Computed values

1. AlB2N3 (space group C2/m, No. 12): rev-vdW-DF2 V/N 10.1 Å3/atom
2. ordered Ge0.5Sn0.5Se2, two-dimensional structure, +2.4% in-plane biaxial strain: DFT-HSE06 valence band maximum below the vacuum level 6.44 eV
3. SnCs2Br3I3 (space group R3m, No. 160), biaxially strained by +2% in the (11-20) plane, cell otherwise fixed: GLLB-SC theoretical minimum direct energy gap 1.696 eV [experiment: unstrained SnCs2Br3I3 (cubic, Fm-3m): band gap 1.43 eV]
4. FeLa2CaO6 (space group R-3, No. 148), +1% uniaxial deformation along [0001], cell otherwise fixed: PET-OMat-S (machine-learned potential) total energy per atom referenced to zero strain 0.648 meV/atom, uniaxial stress (+ tensile, − compressive) 1.482 GPa
5. AlGaTeO6 (space group P-421m, No. 113): DFT (LDA) (remark: doubtful: it includes the strain energy of another functional's geometry) heat of formation -2.24 eV per atom
6. ZrPtSe2Te2, sheet: DFT-PBE heat of formation -0.65 eV per atom
7. ordered W0.5Mo0.5SSe (space group P-6m2, No. 187), -1.2% equibiaxial strain in (0001): GFN1-xTB (tight binding) (remark: doubtful: it relaxed to a cell whose proportions differ from the given one's by over 8%) lowest zone-center optical phonon frequency (negative if imaginary) 21.73 cm^-1
8. ordered In0.25Ga0.75Te (space group P3m1, No. 156): PBE+D3(BJ) (remark: without LO-TO splitting) ω_max(Γ) 277 cm^-1
9. iron(III) titanate (space group Cmc21, No. 36), uniaxially strained by -3% along [100]: revPBE theoretical minimum direct energy gap 0.828 eV [experiment: unstrained Fe2TiO5 (alloy, Cmcm): smallest direct gap 2.16 eV (diffuse reflectance)]
10. titanium orthosilicate (space group P2, No. 3): DFT-PBE d_min(Ti–first shell) 1.808 Å, distance from titanium to the furthest atom in its first coordination sphere 1.826 Å
11. scandium sesquioxide (space group Fdd2, No. 43): r2SCAN+D3(BJ)-ATM V/N 11.0 Å3/atom [experiment: Sc2O3 (Ia-3): volume 11.80 Å³/atom (diffraction)]
12. ordered Sn0.4375Ge0.125Si0.4375 (space group P3m1, No. 156): DFT-r2SCAN V/N 26.5 Å3/atom